Simulation summary

- trigonal ReSTe (P-3m1, no. 164): optB88-vdW volume 21.8 Å³ per atom [experiment: ReSTe (F-43m): volume = 21.11 Å³/atom (296 K, diffraction)]
- orthorhombic Ba$_{2}$SI$_{2}$ (Ibam, no. 72), +1.5% uniaxial strain parallel to [010]: DFT (PBE) volume 46.2 Å³ per atom
- wurtzite BN, under biaxial strain of +1.6% in the (11-20) plane: PET-OMAD-S (machine-learned potential) volume 6.0 Å³ per atom [experiment: unstrained BN (F-43m): volume = 5.91 Å³/atom (diffraction)]
- NbTaC2 (R-3m): SevenNet-0 (machine-learned potential) volume 11.4 Å³ per atom
- hexagonal Ni$_{4}$Bi$_{3}$Sb (P-6m2, no. 187), +3% uniaxial strain parallel to [1-100]: DFT (PBEsol) volume 18.5 Å³ per atom
- rock-salt TiN (Fm-3m, no. 225), +2% uniaxial strain parallel to [001]: GFN1-xTB (tight binding) volume 9.2 Å³ per atom [experiment: unstrained TiN (Fm-3m): volume = 9.51 Å³/atom (diffraction)]
- ZrReS2Te2 (P-6m2), at 0.5 GPa: rev-vdW-DF2 volume 22.4 Å³ per atom
- AlCu (Pm-3m): PET-OMAD-S (machine-learned potential) volume 12.9 Å³ per atom [experiment: AlCu (C2/m): volume = 14.03 Å³/atom (diffraction)]
- BiNbO4 (Pnna): r2SCAN meta-GGA volume 14.0 Å³ per atom [experiment: volume = 13.83 Å³/atom (diffraction)]
- rutile (TiO$_{2}$), under biaxial strain of -1.2% in the (001) plane: GFN1-xTB (tight binding) volume 9.1 Å³ per atom [experiment: unstrained TiO2 (P42/mnm): volume = 10.38 Å³/atom (diffraction)]
- orthorhombic AuHgSn$_{8}$ (C222, no. 21), -0.8% uniaxial strain parallel to [100]: PET-MAD-S 1.6 (machine-learned potential) volume 26.4 Å³ per atom
- orthorhombic SiO$_{2}$ (Fddd, no. 70), under biaxial strain of +1% in the (001) plane: non-SCC DFTB (tight binding) volume 13.2 Å³ per atom [experiment: unstrained SiO2 (P3221): volume = 12.57 Å³/atom (diffraction)]